Calculated properties

Mn3Al2Si4 (C222)
functional: r2SCAN
formation energy: -0.20 eV/atom

VReRuP (I-4)
functional: r2SCAN
remark: the magnetic order is undecided
largest atomic moment: 0.29 μB
magnetisation: 0.00 T
size of the spin polarisation at Fermi level: 0.0 %
lead of parallel spins over the best other order: -2 meV per magnetic atom

NiCuS4 (P2_1/c)
functional: r2SCAN+rVV10
formation energy: -0.34 eV/atom

Ta2Hf3Fe2O13 (P1)
functional: PBE
net magnetic moment: 0.00 μB/atom

Ba2NCl (R-3m)
functional: r2SCAN
volume: 27.8 Å³/atom

SbOCl2 (P-1)
functional: r2SCAN+D4
volume: 24.3 Å³/atom

WCrIn2O6 (R-3)
functional: r2SCAN
net magnetic moment: 0.00 μB/atom

Bi3AgS5 (P6_3/mcm)
functional: r2SCAN+D4
net magnetic moment: 0.00 μB/atom

Pt5Sc2NpLu2 (Cmcm)
functional: PBEsol
largest atomic moment: 3.23 μB
magnetisation: 0.00 T
size of the spin polarisation at Fermi level: 0.0 %
lead of parallel spins over the best other order: -13 meV per magnetic atom

3R-Ni7La2
functional: r2SCAN
largest atomic moment: 0.46 μB
magnetisation: 0.12 T
size of the spin polarisation at Fermi level: 42 %
experiment: Ni7La2 (P63/mmc): saturation moment per atom 0.08556 μB (in a saturating field, 4.2 K, magnetisation extrapolated from high field); Ni7La2 (hexagonal Ce2Ni7 type, P63/mmc): ordered moment 0.08 μB (powder, for Ni, magnetization curves)

PbFeSbBr7 (P-1)
functional: r2SCAN+rVV10
formation energy: -0.74 eV/atom

Co4Na3S8 (P-3m1)
functional: PBE
share of S p in the states at the Fermi level: 48 %

GaCuS2 (Cm)
functional: r2SCAN
formation energy: -0.69 eV/atom

Ru2YCaO6 (Amm2)
functional: r2SCAN
net magnetic moment: 0.00 μB/atom

Os2SbAsTe2 (P-1)
functional: HSE06
calculated least direct gap: 1.82 eV

orthorhombic SnS (Pnma)
functional: GW (G0W0 from r2SCAN)
calculated band gap: 1.58 eV
experiment: band gap 1.09 eV (orthorhombic, 300 K)